Computed values

| formula | space group | case | experiment | theory | result |
|---|---|---|---|---|---|
| SrCaMgAs2 | Cmc21 | - | - | DFT-r2SCAN | volume 26.7 Å³/atom |
| L12 Fe3Pt | Pm-3m | -1.2% biaxial strain in the (110) plane | unstrained Fe3Pt (ordered fcc, Pm-3m): ordered moment 2.7 μB (for Fe) | DFT-r2SCAN | density of states within about 0.2 eV of the Fermi level 0.831 states/eV per atom; mean Fermi velocity 3.237 10⁵ m/s; spin polarisation near the Fermi level -74.80 %; largest spin moment on one atom 3.102 μB; energy relative to the unstrained cell -1.553 meV/atom; mean in-plane stress, positive in tension 0.506 GPa |
| BiO2 | C2/c | +3% uniaxial strain along [001], other dimensions held | - | DFT-r2SCAN | mean distance to the nearest neighbour 2.115 Å; shortest distance from O to its first shell of neighbours 2.097 Å; longest distance from O to its first shell of neighbours 2.352 Å |
| CaNiCN | P4/nmm | - | - | DFT-PBEsol | resistivity at 300 K 41.9 μΩ cm |
| AgAuZnCl4 | I-4 | - | - | DFT-r2SCAN | volume 26.9 Å³/atom |
| M'-LuTaO4 | - | +2.4% (100) biaxial strain | unstrained LuTaO4 (M'-type fergusonite, P2/a, P2/c): static permittivity 16.2 (ceramic, 300 K, infrared reflectivity fit) | DFT-r2SCAN | static dielectric constant 24.2 |
| Li2V2SeS5 | P1 | - | - | DFT-HSE06 | highest zone-centre vibration of the computed cell 572.6 cm⁻¹; energy of mixing from LiVSe3 and LiVS3 in the Cm structure -3.435 meV/atom |
| Ga7PSb6 | I-4m2 | - | - | M06-2X | calculated smallest direct gap 3.051 eV |